C8H6Br2Cu2N4 (P21/c): theory against experiment

### Volume
| source | value | notes |
|---|---|---|
| r2SCAN+rVV10 | 12.26 Å³/atom | calculated |
| measured | 12.88 Å³/atom | 296 K, diffraction |